Compound, Symmetry, System, experiment, Functional, Atomic volume [Å^3/atom]
InGa5P6, P31m, -, -, AM05, 20.9
orthorhombic TiW2NbC4, No. 25, -, -, r2SCAN+SOC, 10.5
tetragonal ordered Ba0.5Sr0.5O, No. 123, -, -, r2SCAN, 19.4
tetragonal AgCd2InS4, No. 121, -4.5% (001) biaxial strain, -, r2SCAN, 24.3
Rh2In3, P-3m1, -2.4% uniaxial strain along [0001], -, r2SCAN, 19.0
CuSnAsSb, R3m, -, -, SevenNet-l3i5 (machine-learned potential), 27.2
rhombohedral B5N2As3, No. 160, -, -, HSE06, 10.5
rhombohedral MgZn6Se5Te2, No. 160, -, -, MACE-MPA-0 (machine-learned potential), 26.0
tetragonal ScAgCr2O8, No. 119, at a pressure of 7.5 GPa, -, PBEsol, 11.5
trigonal ScPd2InGa2, No. 164, -, -, PBEsol, 16.9
trigonal Pb4Si3C, No. 156, -, -, HSE06, 26.7
tetragonal Pt5ZnSe, No. 123, -, -, HSEsol, 15.4
rhombohedral SrMgCdAs2O8, No. 146, -, -, SevenNet-l3i5 (machine-learned potential), 13.4
ScAgSe2, R3m, +3% uniaxial strain along [0001], -, LDA, 22.3
cubic aluminum nitride, No. 225, -2% (110) biaxial strain, unstrained AlN (P63mc): volume = 10.43 Å³/atom (diffraction), r2SCAN+rVV10, 7.9
trigonal PbGe, No. 156, -, -, r2SCAN, 30.3